Calculated properties

According to r²SCAN, a (110)-oriented surface of Co2AlSi (No. 123) (slab thickness = 3.8 Å) (remark: doubtful) has a WF of 4.86 eV.
At the HISS level, the (110) surface of Y3Ru2Zn (P4/mmm) (9.6 Å film) shows a WF of 3.58 eV.
According to r2SCAN+D3(BJ), a 2D form of AgSeO3 (No. 11) (2 ML) has a WF of 5.92 eV.
At the GGA-PBEsol level, a (0001)-oriented surface of RuIr2Si2 (No. 164) (slab thickness = 10.2 Å) shows a WF of 4.96 eV.
At the GGA-PBEsol level, the (11-20) surface of Ti4BiN2S (P-6m2) (8.0 Å film) shows a WF of 3.80 eV.
According to r2SCAN+rVV10, a (10-10)-oriented surface of ZrNi3Ge2 (No. 194) (slab thickness = 10.3 Å) has a WF of 4.74 eV.
In the lab, IrSi (Pnma) shows a work function of 5.08 eV (photoemission in UHV). According to r²SCAN, a (010)-oriented surface of iridium monosilicide (No. 14) (slab thickness = 6.8 Å) has a WF of 4.83 eV.
At the MS-B86bl level, a (110)-oriented surface of ordered Ga0.5Al0.5Bi (No. 122) (slab thickness = 6.7 Å) shows a WF of 4.29 eV.